First-principles data

Hf2 O6 Sn1 Zn1 (space group R3) by N12-SX -> computed E_gap 4.02 eV
C8H10N2O6 (space group P1) by r2SCAN+D3(BJ) -> computed E_gap 3.07 eV
CrB-type ZrSi, +2.25% uniaxial strain along [100] by DFT-HSE06 -> computed E_gap 0.00 eV; vs observed: unstrained ZrSi (phase not stated): band gap = 0 eV (metallic, no gap)
B20 RuSi by MN15-L -> computed E_gap 0.30 eV; vs observed: band gap = 0.26 eV (electrical transport)
Hf2 S4 Se2 Sn1 (space group P3m1), -0.75% biaxial strain in the (0001) plane by HSE06+D3(BJ) -> computed E_gap 1.21 eV
InVO4-V, +0.8% biaxial strain in the (001) plane by AM05 -> computed E_gap 1.65 eV
octafluoronaphthalene (C10F8), +2.4% uniaxial strain along [010], other dimensions held by rVV10 -> computed E_gap 2.95 eV
Ga2 Se3 (space group Pnma) by DFT (LDA) -> computed E_gap 1.04 eV; vs observed: Ga2 Se3 (phase not stated): band gap = 1.9 eV